Calculated properties

Compound, Space group, System, Functional, Remark, Result, experimental value
orthorhombic AlZn2NaSe4, Aem2, -, r2SCAN, doubtful, directionally averaged hole effective mass (harmonic mean) 1.190 m_0, -
trigonal Zn4CdMgTe6, P3m1, -, r2SCAN, -, "single-crystal elastic constant C33 91.67 GPa; single-crystal elastic constant C44 15.94 GPa; Poisson's ratio (Voigt–Reuss–Hill average) 0.308; polycrystalline longitudinal sound velocity 3.667 km s⁻¹; speed of sound (shear waves, polycrystal) 1.933 km s⁻¹; Θ_D (elastic) 206.4 K", -
trigonal HgCdBeSe3, P3m1, in the BeCdHgS3 lattice, M06-2X, -, computed VBM–CBM gap 4.1 eV, -
orthorhombic CuLu2N3, Immm, -, SevenNet-0 (machine-learned potential), -, lowest q = 0 optical phonon frequency ν_opt (minus sign if imaginary) 101.3 cm^-1, -
L12-ordered PtFe3, -, uniaxial [110] strain of +4.5%, PBEsol, -, atomic volume 13 A^3/atom, unstrained PtFe3 (Pm-3m): volume = 12.97 Å³/atom (diffraction)
orthorhombic LiGe2P3, Imm2, -, r2SCAN, -, directionally averaged hole effective mass (harmonic mean) 0.636 m_0; isotropic shear modulus μ (Hill approximation) 34.52 GPa; VRH-averaged elastic modulus E 86.87 GPa; Poisson's ratio (Voigt–Reuss–Hill average) 0.258; polycrystalline longitudinal sound velocity 5.641 km s⁻¹, -
tetragonal TiGeO4, I-4, +1.5% isotropic strain within the (001) plane, BEEF-vdW, doubtful, electron effective mass m* 3.64 m_0, -
cubic Tl3PoF, Pm-3m, -, PET-MAD-S 1.6 (machine-learned potential), -, bulk elastic modulus 28 GPa, -
tetragonal Sn2InPd9, P4/mmm, -, r2SCAN, -, DOS within ~0.4 eV of E_F 0.599 states/eV per atom, -
tetragonal SnAl4Co5, P4/mmm, -, PBEsol, -, atomic volume 12 A^3/atom, -
trigonal AlFeNaH6, P312, +1.5% biaxial (0001) strain at constant perpendicular cell length, WC, -, electron effective mass m* 1.14 m_0, -
monoclinic C2N4O4S3, C2/c, -, HSE06+D3, -, computed minimum vertical band gap 2.801 eV, -